Simulation summary

At the DFT-r2SCAN level, Co<sub>4</sub>Nb<sub>3</sub>TaGe<sub>4</sub> (P-43m, no. 215) shows a mean clamped-ion dielectric constant of 19.85, an orientationally averaged refractive index in the long-wavelength limit of 4.456 and a double refraction (n<sub>e</sub> − n<sub>o</sub>) of 0.000.
At the MACE-MPA-0 (machine-learned potential) level, AgCu<sub>3</sub>Cl<sub>4</sub> (I-42m, no. 121) shows a softest optical mode frequency at q = 0 (negative if unstable) of 33.92 1/cm.
At the DFT-r2SCAN level, YSc2In2N5 (R-3m) (-2.25% biaxial strain in the (0001) plane, other dimensions held) shows a computed minimum direct energy gap of 2.079 eV.
At the DFT-r2SCAN level, SnGa<sub>4</sub>O<sub>8</sub> (C2/m, no. 12) shows a lattice parameter a of 12.13 Å, a cell length b of 3.093 Å, a length of lattice vector c of 9.591 Å, a volumetric mass density of 5.812 g/cm3, a mean nearest-neighbor separation of 1.886 Å and a lattice parameter β (conventional cell) of 123.4 degrees.
At the MACE-MPA-0 (machine-learned potential) level, Mn2CoIn (P4mm) shows an elastic constant C<sub>44</sub> of 88.50 GPa, a Poisson's ratio from the Hill-averaged bulk and shear moduli of 0.251, a longitudinal sound speed in the polycrystalline material of 4.165 km/s, a S-wave velocity of the polycrystalline material of 2.403 km/s and a θ<sub>D</sub>^el of 331.4 K.
According to optB86b-vdW, BiIn<sub>4</sub> (P-3m1, no. 164) has a density of states within about 0.2 eV of the Fermi energy of 0.438 states/eV per atom.
According to LC-ωPBE, Ga<sub>2</sub>ZnGeN<sub>4</sub> (Pm, no. 6) has a computed energy band gap of 7.69 eV. As measured, Ga2ZnGeN4 (alloy, P63mc) has a band gap of 3.02 eV.
At the SevenNet-0 (machine-learned potential) level, Ga<sub>2</sub>In<sub>3</sub>P<sub>4</sub>As (Imm2, no. 44) (-0.5% equibiaxial strain in (001)) (remark: without LO-TO splitting) shows a highest optical phonon frequency at Γ of 324 1/cm.
At the PET-OMAD-S (machine-learned potential) level, PdAu (P-6m2, no. 187) shows an incompressibility of 188 GPa.
According to DFT-PBEsol, Hg3ZnS2Te2 (Pmm2) (-1.2% biaxial strain in the (001) plane) has a V/N of 27.8 Å³ per atom.
According to DFT-r2SCAN, LiZrRhSn (F-43m) has a lattice parameter a of 6.442 Å, a volumetric mass density of 7.945 g/cm3 and a mean nearest-neighbor separation of 2.789 Å.
According to r2SCAN+SOC, InAgCa (I4/mmm, no. 139) has a density of states within about 0.2 eV of the Fermi energy of 0.370 states/eV per atom.
According to HSE06+BSE, TlLi<sub>2</sub>Cl<sub>3</sub> (Immm, no. 71) has a binding energy of the first direct exciton of 0.812 eV, an energy of the lowest optically active exciton of 4.129 eV and a refractive index at 589 nm including excitonic effects of 2.055.
According to DFT-r2SCAN, MoBiN<sub>3</sub> (Cmcm, no. 63) (remark: without LO-TO splitting) has a highest optical phonon frequency at Γ of 893 1/cm.
At the DFT-PBEsol level, TlHg<sub>2</sub>LiSe<sub>4</sub> (I-42m, no. 121) shows a V/N of 27.8 Å³ per atom.
According to PET-MAD-S 1.6 (machine-learned potential), Al<sub>2</sub>GaAs<sub>2</sub>P (I-4m2, no. 119) has a Hill shear modulus of 42.16 GPa, an E<sub>VRH</sub> of 105.2 GPa, an elastic constant C<sub>11</sub> of 133.8 GPa, an elastic constant C<sub>12</sub> of 24.18 GPa, an elastic constant C<sub>13</sub> of 50.66 GPa and an elastic constant C<sub>33</sub> of 106.5 GPa.
At the DFT-r2SCAN level, InCdTlI<sub>2</sub>Br<sub>4</sub> (C2, no. 5) shows a softest optical mode frequency at q = 0 (negative if unstable) of 26.48 1/cm, a mean clamped-ion dielectric constant of 4.062 and an orientationally averaged refractive index in the long-wavelength limit of 2.016.
According to PBEsol+DMFT, Ni<sub>4</sub>CaO<sub>8</sub> (R-3m, no. 166) has a maximum long-time d-shell magnetic moment in the paramagnetic phase of 1.732 Bohr magnetons and a max. d-shell μ<sub>inst</sub> of 1.811 Bohr magnetons.
According to HISS, Hf3Al4B2 (R32) (remark: doubtful: the cell and its end members may not have kept one structure) has an enthalpy of mixing ΔH<sub>mix</sub> from the P6/mmm end members HfB<sub>2</sub> and HfAl<sub>2</sub> of 362.2 meV atom⁻¹.
According to optB88-vdW, Pd<sub>3</sub>PtW<sub>2</sub> (Pmm2, no. 25) has a V/N of 15.3 Å³ per atom.
At the AM05 level, PdLaGeO (P4/nmm, no. 129) shows a density of states within about 0.2 eV of the Fermi energy of 0.306 states/eV per atom.
According to SevenNet-l3i5+D3(BJ) (machine-learned potential), La2SeO5 (Aem2) has a softest optical mode frequency at q = 0 (negative if unstable) of -52.73 1/cm.
At the DFT-r2SCAN level, Ga<sub>2</sub>InBAs<sub>4</sub> (Pmm2, no. 25) shows a heat of formation of -0.17 eV per atom.
According to DFT-HSE06, ScIn2Te2S2 (Cm) has a V/N of 27.4 Å³ per atom.